Simulation summary

When ScPd2Ga (Fm-3m) is calculated with PET-OMAD-S (machine-learned potential), the longitudinal wave speed c_L in a polycrystal is 4.419 km/s, the transverse elastic wave velocity in the polycrystal is 1.764 km/s and the Debye temperature from elastic constants is 238.3 K. When RhGa (P213) is calculated with PET-OMAD-S (machine-learned potential), the longitudinal wave speed c_L in a polycrystal is 4.917 km/s, the transverse elastic wave velocity in the polycrystal is 2.319 km/s and the Debye temperature from elastic constants is 323.9 K. We ran PET-OMAD-S (machine-learned potential) on B2 TiOs and found that its longitudinal wave speed c_L in a polycrystal is 5.338 km/s, its transverse elastic wave velocity in the polycrystal is 2.941 km/s and its Debye temperature from elastic constants is 401.7 K. We ran GGA-PBE on cubic perovskite potassium magnesium fluoride and found that its longitudinal wave speed c_L in a polycrystal is 6.421 km/s, its transverse elastic wave velocity in the polycrystal is 3.784 km/s and its Debye temperature from elastic constants is 527.0 K. In experiments on it, the longitudinal speed of sound is 6.683 km/s (perovskite, single crystal, 298 K, Hill average of single-crystal constants, ultrasonic pulse), the transverse speed of sound is 3.87 km/s (perovskite structure, polycrystal) and the Debye temperature is 557 K (perovskite, single crystal, 298 K, from elastic constants, from Hill average velocities, ultrasonic pulse). When Zr3NbC4 (Pm-3m) is calculated with GGA-PBEsol, the longitudinal wave speed c_L in a polycrystal is 8.514 km/s, the transverse elastic wave velocity in the polycrystal is 5.196 km/s and the Debye temperature from elastic constants is 741.0 K. When BaPbW2O8 (I-4) is calculated with GGA-PBEsol, the longitudinal wave speed c_L in a polycrystal is 3.667 km/s, the transverse elastic wave velocity in the polycrystal is 1.784 km/s and the Debye temperature from elastic constants is 238.8 K. When W3Ni (Pm-3m) is calculated with PET-OMat-S (machine-learned potential), the longitudinal wave speed c_L in a polycrystal is 4.638 km/s, the transverse elastic wave velocity in the polycrystal is 1.923 km/s and the Debye temperature from elastic constants is 263.4 K. We ran GGA-PBEsol on griceite (lithium fluoride) and found that its longitudinal wave speed c_L in a polycrystal is 7.374 km/s, its transverse elastic wave velocity in the polycrystal is 4.469 km/s and its Debye temperature from elastic constants is 734.7 K. In the lab, it shows a longitudinal speed of sound of 7.323 km/s (isotropic speed), a transverse speed of sound of 4.305 km/s (NaCl structure, polycrystal, derived from elastic constants and density, VRH average) and a Debye temperature of 740 K (calorimetric, specific heat). When RuRhAgAl (F-43m) is calculated with MACE-MPA-0 (machine-learned potential), the longitudinal wave speed c_L in a polycrystal is 4.940 km/s, the transverse elastic wave velocity in the polycrystal is 2.315 km/s and the Debye temperature from elastic constants is 315.3 K. We ran PET-OMat-S (machine-learned potential) on Li2CuPb (F-43m) and found that its longitudinal wave speed c_L in a polycrystal is 3.312 km/s, its transverse elastic wave velocity in the polycrystal is 1.858 km/s and its Debye temperature from elastic constants is 240.4 K. We ran GGA-PBEsol on ordered K0.75Na0.25I (Pm-3m) and found that its longitudinal wave speed c_L in a polycrystal is 2.594 km/s, its transverse elastic wave velocity in the polycrystal is 1.416 km/s and its Debye temperature from elastic constants is 136.9 K. When rock salt strontium oxide is calculated with GGA-PBE, the longitudinal wave speed c_L in a polycrystal is 5.707 km/s, the transverse elastic wave velocity in the polycrystal is 3.378 km/s and the Debye temperature from elastic constants is 428.0 K. When SrO (Fm-3m) is measured, the longitudinal speed of sound is 5.771 km/s (rock salt, single crystal, 298 K, Hill average from single-crystal constants, ultrasonic pulse), the transverse speed of sound is 3.43 km/s (rock salt, polycrystal) and the Debye temperature is 438.1 K (rock salt, 298 K, from elastic constants, Hill average of single-crystal elastic constants, ultrasonic pulse). We ran GGA-PBEsol on cubic aluminum antimonide and found that its longitudinal wave speed c_L in a polycrystal is 4.683 km/s, its transverse elastic wave velocity in the polycrystal is 2.615 km/s and its Debye temperature from elastic constants is 281.1 K. When it is measured, the longitudinal speed of sound is 4.85 km/s (298 K), the transverse speed of sound is 2.84 km/s and the Debye temperature is 292 K (zincblende, 300 K). We ran GGA-PBE on clausthalite (lead selenide) (pressurized to 6 GPa) and found that its longitudinal wave speed c_L in a polycrystal is 3.624 km/s, its transverse elastic wave velocity in the polycrystal is 1.930 km/s and its Debye temperature from elastic constants is 213.8 K. As measured, PbSe (Fm-3m) at ambient pressure has a longitudinal speed of sound of 3200 m/s (300 K, ultrasonic pulse-echo) and a transverse speed of sound of 1750 m/s (300 K, ultrasonic pulse-echo). As measured, PbSe (cubic, Fm-3m) at ambient pressure has a Debye temperature of 138 K (single crystal). We ran GGA-PBEsol on half-Heusler yttrium platinum bismuthide and found that its longitudinal wave speed c_L in a polycrystal is 3.787 km/s, its transverse elastic wave velocity in the polycrystal is 2.022 km/s and its Debye temperature from elastic constants is 231.6 K. In experiments on it, the Debye temperature is 222 K (single crystal, calorimetric, relaxation calorimetry). When zinc blende boron phosphide (F-43m) (uniaxial [111] strain of -2.4%) is calculated with GGA-PBEsol, the longitudinal wave speed c_L in a polycrystal is 11.50 km/s, the transverse elastic wave velocity in the polycrystal is 7.393 km/s and the Debye temperature from elastic constants is 1076 K. In experiments on unstrained BP (sphalerite, F-43m), the Debye temperature is 980 K (approximate, low-temperature form).